Simulation summary

HISS predicts that CH7N7O4 (#7) (-2% equibiaxial strain in (001)) has a theoretical lowest direct bandgap of 4.341 eV.
DSH predicts that C7H3ClN2O2 (#2) (pressurized to 1.5 GPa) has a theoretical lowest direct bandgap of 5.253 eV.
DFT-HSE06 gives ZnHg2Pb2Se5 (#119) a theoretical lowest direct bandgap of 1.219 eV.
r²SCAN+D3(BJ) predicts that C16H12Te2 (#4) has a theoretical lowest direct bandgap of 2.197 eV.
HSE06+D3(BJ) predicts that BiAs7S12 (#6) has a theoretical lowest direct bandgap of 1.662 eV and a harmonic average of the effective mass of holes over crystal directions of 0.952 m_0.
HSE06+D3 predicts that C5FeO5 (#15) (pressurized to 1 GPa) has a theoretical lowest direct bandgap of 4.862 eV.
DFT-PBEsol predicts that Al2CdO4 (#111) has a theoretical lowest direct bandgap of 2.430 eV.
DFT-PBEsol predicts that orthorhombic BeSiN2 (under uniaxial strain of -2.4% in the [010] direction, other dimensions fixed) has a theoretical lowest direct bandgap of 5.048 eV.
r²SCAN+SOC gives NiAs-type MgTe a theoretical lowest direct bandgap of 2.479 eV. Measurements on MgTe (F-43m) find a band gap of 3.5 eV (quoted in the Experimental column of Table 1).
DFT-HSE06 gives RbLiH2Br2Cl2 (C2) (-1.2% uniaxial strain along [010]) a theoretical lowest direct bandgap of 5.625 eV and a harmonic average of the effective mass of holes over crystal directions of 2.017 m_0.
vdW-DF3-opt2 predicts that VCoSr2O6 (#225) has a theoretical lowest direct bandgap of 0.320 eV.
DFT-PBEsol gives Sr2Te3 (#2) a theoretical lowest direct bandgap of 0.762 eV.
HSE06+D3 gives SeO3 (Cmcm) (at 2 GPa) a theoretical lowest direct bandgap of 3.997 eV.
DD-PBE0 gives SNF3 (#62) (pressurized to 4 GPa) a theoretical lowest direct bandgap of 9.092 eV.
DFT-HSE06 gives BeMg3S2Te2 (R3m) a theoretical lowest direct bandgap of 2.352 eV.
r²SCAN+D4 gives La2Te2S (#166) (-3% equibiaxial strain in (0001)) a theoretical lowest direct bandgap of 1.244 eV.
B3PW91 predicts that RbSbSeTe (R3m) (on the lattice of KSbSeTe) has a theoretical lowest direct bandgap of 2.311 eV.
DFT-HSE06 gives Al6N2P3As (P3m1) a theoretical lowest direct bandgap of 0.192 eV.
PBEsol0 predicts that HfAg3NaTe4 (#215) (uniaxial strain ∥ [001]: +2.4%) has a theoretical lowest direct bandgap of 3.531 eV.
HSE12 gives ZnCN2 (R-3m) a theoretical lowest direct bandgap of 5.162 eV and a median of the optical transition energies of 9.005 eV.
DFT-HSE06 gives Al2In4Sb3As3 (#115) a theoretical lowest direct bandgap of 0.391 eV and a median of the optical transition energies of 3.931 eV.
HSEsol gives SiTe2 (I4/mcm) a theoretical lowest direct bandgap of 0.896 eV and a harmonic average of the effective mass of holes over crystal directions of 1.126 m_0.
HSE06+D3 gives GaIn7Se4S4 (#156) (pressurized to 0.5 GPa) a theoretical lowest direct bandgap of 1.416 eV.
evGW@r²SCAN predicts that B2PAs (R3m) (+2.4% biaxial strain in the (10-10) plane, other dimensions held) has a theoretical lowest direct bandgap of 3.605 eV.
DFT-r2SCAN gives zircon VScO4 (-3% equibiaxial strain in (110)) a theoretical lowest direct bandgap of 3.090 eV. As measured, unstrained VScO4 (I41/amd) has an optical gap of 3.49 eV (77 K, lowest band of the luminescence excitation spectrum).
SOGGA11-X gives C18F12 (#15) a theoretical lowest direct bandgap of 4.822 eV.
HSE06+D3 predicts that C2HCl5 (#62) (pressurized to 1 GPa) has a theoretical lowest direct bandgap of 6.251 eV.
HSE03 gives Mo2S2SeTe (P3m1) (-1% biaxial strain in the (0001) plane) a theoretical lowest direct bandgap of 1.532 eV.
DFT-HSE06 gives Sn2HgCdAg4S4Se4 (#1) (pressurized to 3 GPa) a theoretical lowest direct bandgap of 0.954 eV.
DFT-HSE06 predicts that Pb5S2SeTe2 (I4mm) (at 1.5 GPa) has a theoretical lowest direct bandgap of 0.763 eV.
DD-PBE0 gives SrSbS4 (P-1) a theoretical lowest direct bandgap of 1.454 eV.
HSE06+D3 predicts that C4Cl3CoO4Pb (#146) has a theoretical lowest direct bandgap of 3.548 eV.